| Formula | Symmetry | Case | Method | Volume per atom [A^3/atom] | experiment |
|---|---|---|---|---|---|
| CdHg3S4 | R3m | -1.2% uniaxial strain along [11-20] | SevenNet-l3i5+D3(BJ) (machine-learned potential) | 25.8 | - |
| Sr5Cd | P4/mmm, tetragonal | - | DFT-LDA | 39.9 | - |
| KNaMnH6 | I-4m2, tetragonal | - | DFT-LDA | 11.9 | - |
| Ti3Te4 | R-3, rhombohedral | - | HISS | 27.9 | - |
| Zn2SeTe | R3m, rhombohedral | R3m order with 38% unlike pairs | r2SCAN meta-GGA | 25.6 | - |
| Mg3Y3AuSi2 | P-62m, hexagonal | - | r²SCAN-L | 21.4 | - |
| C18H4F4N4S4 | P-1, triclinic | at 3 GPa | PET-MAD-S 1.6+D3(BJ) (machine-learned potential) | 10.4 | C18H4F4N4S4 (P-1) at ambient pressure: volume 12.15 Å³/atom (93 K, diffraction) |
| V2MoO8 | C2/m | - | r2SCAN meta-GGA | 12.5 | V2MoO8 (Cmm2): volume 13.18 Å³/atom (diffraction) |
| NbW2Mo4 | C2/m, monoclinic | at 16 GPa | r2SCAN meta-GGA | 15.2 | - |
| SiTe2 | I4/mcm, tetragonal | at 4.5 GPa | DFT (PBEsol) | 23.1 | - |
| SrK6F8 | R-3, rhombohedral | - | PET-MAD-S 1.6 (machine-learned potential) | 18.6 | - |
| Cs2RbAsF6 | Fm-3m | -2.4% biaxial strain in the (110) plane | r2SCAN meta-GGA | 20.4 | - |
| HfTa | Pm-3m, cubic | -1.5% biaxial strain in the (001) plane | r²SCAN-L | 20.0 | - |
| Sc4InN5 | I4/m, tetragonal | - | MACE-MPA-0 (machine-learned potential) | 11.7 | - |
| Pt2NiAl3 | P4/mmm | - | DFT-LDA | 13.2 | - |
| Li8AgAuBr6 | Immm, orthorhombic | - | DFT (PBEsol) | 19.9 | - |
| Mg2Hg2SSe3 | R3m, rhombohedral | +1.5% uniaxial strain along [1-100] | DFT (PBEsol) | 26.7 | - |
| TiVCu | Cmmm, orthorhombic | - | HSE06 hybrid DFT | 14.0 | - |
| Ta3B4 | Immm | - | PET-OMat-S (machine-learned potential) | 10.4 | volume 10.30 Å³/atom (diffraction) |
| C12H10P2Te2 | P1 | - | r²SCAN+D3(BJ) | 13.3 | - |
| epsilon-InSe | P-6m2 | +2.4% uniaxial strain along [11-20] | r²SCAN+D3(BJ) | 29.9 | - |
| double perovskite Sr2AlNbO6 | - | - | PET-OMat-S (machine-learned potential) | 12.2 | - |
| C15 NpOs2 | - | - | r2SCAN meta-GGA | 17.9 | volume 17.78 Å³/atom (diffraction) |
| Rb2MnFeC6N6 | Fm-3m, cubic | +1% uniaxial strain along [111] | DFT (PBEsol) | 15.1 | - |
| PtCu3 | Pmm2, orthorhombic | -3% uniaxial strain along [010] | DFT (PBEsol) | 12.4 | - |
| La5Sb4As | Immm, orthorhombic | - | SevenNet-0 (machine-learned potential) | 33.9 | - |
| Mn5Ni | Amm2, orthorhombic | - | SevenNet-0 (machine-learned potential) | 11.0 | - |
| CuTeAsSe | R3m, rhombohedral | - | r2SCAN meta-GGA | 25.9 | - |
| CH4N2O | Pnma, orthorhombic | at 2 GPa | rVV10 | 7.3 | - |
| Hf3Pd2Al3 | P-62m, hexagonal | -3% uniaxial strain along [1-100] | HSE12s | 18.2 | - |
| MgZnHg4Se6 | Cm, monoclinic | - | HSE06 hybrid DFT | 27.8 | - |
| CaNiSi2 | R-3m, rhombohedral | - | DFT-LDA | 16.6 | - |